Compound & Symmetry & Theory & Volume [Å³/atom] & experimental value \\
\hline
ScCu4Au & F-43m & DFT-r2SCAN & 14 & - \\
Cu3ZnGa2Si5AsP12 & I-4 & DFT-r2SCAN & 18 & - \\
Sr3Lu2Si3O12 & Ia-3d & DFT-r2SCAN & 13 & - \\
Cs2Ca4SiAs2 & I4/mmm & DFT-r2SCAN & 35 & - \\
Sc2Ga5IrO12 & P-1 & DFT-r2SCAN & 11 & - \\
melilite-type Sr2MgSi2O7 & - & DFT-r2SCAN & 14 & volume 13.81 Å³/atom (293 K, diffraction) \\
MgPd5Au6 & P-3m1 & DFT-r2SCAN & 16 & - \\
PbBi30TcSe40S8 & P1 & r²SCAN+rVV10 & 30 & - \\
RaAg2SnS4 & Ama2 & DFT-r2SCAN & 27 & - \\
BaO6 & Ccce & r²SCAN+rVV10 & 14 & - \\
Na4CuAgAs2 & C2/m & r²SCAN+rVV10 & 21 & - \\
YHfTaO6 & Pna21 & DFT-HSE06 & 12 & - \\
LiMg14InSeS15 & Cm & DFT-HSE06 & 23 & - \\
NbOsSi2 & Pbam & DFT-r2SCAN & 14 & - \\
MgHf16Ni31Al16 & I-43m & DFT-r2SCAN & 14 & - \\
Ga6Se7 & P3m1 & r²SCAN+rVV10 & 24 & - \\
Si35C37 & P-42m & DFT-HSE06 & 10 & - \\
Si3As2H6 & I213 & DFT-r2SCAN & 25 & - \\
Sc2WO6 & P42/mnm & DFT-r2SCAN & 12 & - \\
half-Heusler VNiSb & - & DFT-r2SCAN & 17 & - \\
CdSiAs2 & Pna21 & DFT-r2SCAN & 24 & - \\
ordered Ga0.25Al0.75 & P63/mmc & DFT-r2SCAN & 16 & - \\
Ti5Si3C & P63/mcm & DFT-r2SCAN & 14 & - \\
schafarzikite-type ZnSb2O4 & - & DFT-r2SCAN & 16 & volume 15.28 Å³/atom (diffraction) \\
Al2Si2Se7 & C2 & DFT-r2SCAN & 26 & - \\
In16Ga15Ge2P31 & R3m & r²SCANh & 23 & - \\
Cu2Cd3Ge4S12 & I-4 & DFT-r2SCAN & 22 & - \\
Ni2PtCu2Al5 & P3m1 & DFT-r2SCAN & 14 & - \\
AgNiF3 & Pnma & DFT-r2SCAN & 12 & - \\
TiWFe4Al2 & P4/mmm & DFT-r2SCAN & 12 & - \\
AgBi2TaO4(TeO3)2 & P-1 & DFT-HSE06 & 15 & - \\
In2TiTe4 & I-4 & r²SCAN+rVV10 & 35 & - \\